Calculations on Au2ZnSnTe4 (space group I-42m, tetragonal) with MACE-MPA-0 (machine-learned potential) yield a bulk elastic modulus of 40 GPa.

Calculations on CoIr2NiSi4 (space group Pm, monoclinic) (under biaxial strain of -1% in the (001) plane) with DFT (PBE) yield a unit cell dimension a of 5.252 Å, a b lattice parameter of 3.291 Å, a cell parameter along the c axis of 6.141 Å, a density of 9.612 g/cm3, a ⟨dNN⟩ of 2.346 Å and a distance from silicon to the closest atom in its first coordination shell of 2.308 Å.

Calculations on Rb2CaH4 (space group I4/mmm, tetragonal) (under biaxial strain of -1% in the (110) plane) with DFT (r2SCAN) yield a calculated electronic band gap of 3.78 eV.

Calculations on YScInN3 (space group C2/m, monoclinic) (at 16 GPa) with WC yield a me* of 0.38 m_0.

Calculations on PbSrSn2O6 (space group P-6m2, hexagonal) (at 6 GPa) with HSE06@PBE yield a calculated electronic band gap of 4.24 eV.

Calculations on MgCdZnO3 (space group P21, monoclinic) (under biaxial strain of +1.5% in the (001) plane) with vdW-DF-C09 yield a me* of 0.20 m_0.

Calculations on Fe2PtNi5 (space group P4/mmm, tetragonal) with EAM (force field) yield a cell volume per atom of 11.3 Å^3/atom.

Calculations on GaAl2B3Sb6 (space group P3m1, trigonal) with DFT (r2SCAN) yield a heat of formation of 0.23 eV/atom.

Calculations on Sn5Cd3O8 (space group Cm, monoclinic) with rVV10 yield a cell volume per atom of 18.4 Å^3/atom.

With DFT-LDA, we obtain for vacancy-ordered double perovskite Cs2PtCl6 (space group Fm-3m) a me* of 0.78 m_0.

With PET-OMat-S (machine-learned potential), we obtain for SnSe2 (space group Pa-3) (remark: doubtful: the cell is unstable against strain in DFT) a polycrystalline longitudinal sound velocity of 3.344 km s⁻¹, an aggregate shear-wave velocity VS of 1.170 km s⁻¹ and a Debye temperature from elastic constants of 133.3 K. In the lab, SnSe2 (1T, CdI2-type, P-3m1) shows a Debye temperature of 180 K (powder, calorimetric, low-temperature heat capacity).

Calculations on Pd5ZnSe (space group P4/mmm, tetragonal) (same cell size and shape as Pd5CdSe) with DFT (PBEsol) yield a ⟨dNN⟩ of 2.612 Å and a ⟨d⟩ from the Zn site to its 12 NNs of 2.782 Å.

With PET-MAD-S 1.6 (machine-learned potential), we obtain for Cd2As3I (space group C2/c) a heat of formation of -0.34 eV/atom.

With DFT (r2SCAN), we obtain for BaSrHfZrO6 (space group P2/m) (at 2 GPa) a longest O–neighbour distance in the first coordination sphere of 2.099 Å and a relative volume change of -1.214 %.

With DFT (PBEsol), we obtain for MoSn2 (space group P6222) a lowest zone-center optical phonon frequency (negative if imaginary) of 84.95 cm^-1.

With DFT (PBE), we obtain for ScCrGe (space group Pnma, orthorhombic) a heat of formation of -0.47 eV/atom.